DFT results

formula	space group	case	functional	remark	result	experimental value
ordered CsAlTe0.5Se1.5	C2/c, #15	-	HSEsol	-	ΔHf -1.22 eV/atom	-
Sc3Ni2Si2	C2/m	-	DFT-PBE	-	ΔHf -0.72 eV/atom	-
CsCuO	I4/mmm	-	DFT-PBE	-	density 4.60 g/cm3; formation energy ΔEcp relative to the most competing phases 13 meV atom⁻¹; E_coh per atom 3.41 eV/atom	-
HgTa2O6	P-31m, #162	-	DFT-HSE06	-	computed band gap 3.58 eV	-
Mg3CdS4	P-43m	-	DFT-r2SCAN	-	total magnetic moment per atom 0.00 μB/atom	-
ZrCrP	P4/nmm, #129	-	DFT-r2SCAN	-	ΔHf -1.00 eV/atom	-
LiAgO2	F222, #22	-	DFT-r2SCAN	-	density 5.52 g/cm3; E_coh per atom 3.39 eV/atom	-
SrMg2MnH8	P-3m1, #164	-	DFT-r2SCAN	-	ΔHf -0.36 eV/atom	-
CaBe2Se3	Cmc21	-	r²SCAN+rVV10	-	ΔHf -1.27 eV/atom	-
GeAsTe	R-3m, #166	-	r²SCAN+D4	-	total magnetic moment per atom 0.00 μB/atom	-
ZnP2O6 (zinc metaphosphate)	C2, #5	-	DFT-r2SCAN	-	total magnetic moment per atom 0.00 μB/atom	-
EuF2 (europous fluoride)	P6_3mc, #186	-	DFT-r2SCAN	-	atomic volume 15.9 Å^3/atom	EuF2 (Fm-3m): volume = 16.23 Å³/atom (diffraction)
Rb2UTcO6	Fm-3m	-	r²SCAN+U	-	atomic volume 14.2 Å^3/atom	-
Mn6Pd6Ge5	P-62m	-	DFT-PBE	-	site magnetic moment (max.) 3.55 Bohr magnetons; magnetic polarization J 0.98 T; absolute DOS spin polarization at EF 38 %; energy gain of the FM state over the most stable alternative spin configuration 43 meV per magnetic atom	-
LiNbN2	P6_3/mmc, #194	-	r²SCAN+rVV10	-	G 64 GPa; Young's modulus 168 GPa	-
CrWN2	P-6m2, #187	spin-paired calculation	DFT-r2SCAN	-	ΔHf -0.33 eV/atom	-
ordered CsTa0.5Nb0.5Te3	Fm-3m, #225	-	DFT-r2SCAN	-	G 22 GPa; Young's modulus 58 GPa	-
CeNiIrH2	P6_3/mmc, #194	-	DFT-r2SCAN	the magnetic order is undecided	total magnetic moment per atom 0.19 μB/atom	-
Y3Fe5O12 (yttrium iron garnet)	C2, #5	-	r²SCAN+U	-	atomic volume 12.4 Å^3/atom	Y3Fe5O12 (Ia-3d): volume = 11.85 Å³/atom (diffraction)
AgCuS (copper silver sulfide)	P2_13, #198	-	DFT-r2SCAN	-	ΔHf -0.13 eV/atom	-
β-Fe2O(PO4)	-	-	DFT-HSE06	-	site magnetic moment (max.) 3.89 Bohr magnetons; magnetic polarization J 0.03 T; energy gain of the FM state over the most stable alternative spin configuration -52 meV per magnetic atom	Fe2O(PO4) (Pnma): ordered moment = 4.22 μB (for Fe, the larger of two iron sites, at 12.1 K)
VO (vanadium(II) oxide)	Pmmn, #59	-	r²SCANh	-	total magnetic moment per atom 0.00 μB/atom	-
Cr3N2	I4/mmm, #139	-	DFT-PBE	-	atomic volume 9.3 Å^3/atom	-
ScPt6Be3	P6_3mc, #186	-	DFT-r2SCAN	-	density 15.00 g/cm3; E_coh per atom 5.61 eV/atom; DOS at the Fermi level 0.433 per eV per atom	-
ZnGe2I6	Pm, #6	-	r²SCAN+D4	-	computed smallest direct band-gap energy Eg,dir 1.67 eV	-
Ba3Tl2P4	C2/c, #15	-	DFT-r2SCAN	-	density 5.60 g/cm3; formation energy ΔEcp relative to the most competing phases 117 meV atom⁻¹; E_coh per atom 3.44 eV/atom	-
BiThGeTaO8	I-4, #82	-	DFT-HSE06	-	computed smallest direct band-gap energy Eg,dir 5.24 eV; computed Eg (with SOC) 4.45 eV; density 8.77 g/cm3; formation energy ΔEcp relative to the most competing phases 55 meV atom⁻¹	-
Gd3TlB4	P-6m2, #187	-	DFT-r2SCAN	-	site magnetic moment (max.) 7.14 Bohr magnetons; magnetic polarization J 2.05 T; absolute DOS spin polarization at EF 2 %; energy gain of the FM state over the most stable alternative spin configuration 8 meV per magnetic atom	-
Rb2MgO2	Ibam, #72	-	r²SCAN+rVV10	-	total magnetic moment per atom 0.00 μB/atom	-
AlCl2F	C2/m, #12	-	optB86b-vdW	-	density 2.44 g/cm3; formation energy ΔEcp relative to the most competing phases 70 meV atom⁻¹	-
V2O5 (divanadium pentoxide)	Fdd2, #43	-	DFT-PBEsol	-	total magnetic moment per atom 0.00 μB/atom	-
LaAu2GeSi	I4mm, #107	-	DFT-r2SCAN	-	total magnetic moment per atom 0.00 μB/atom	-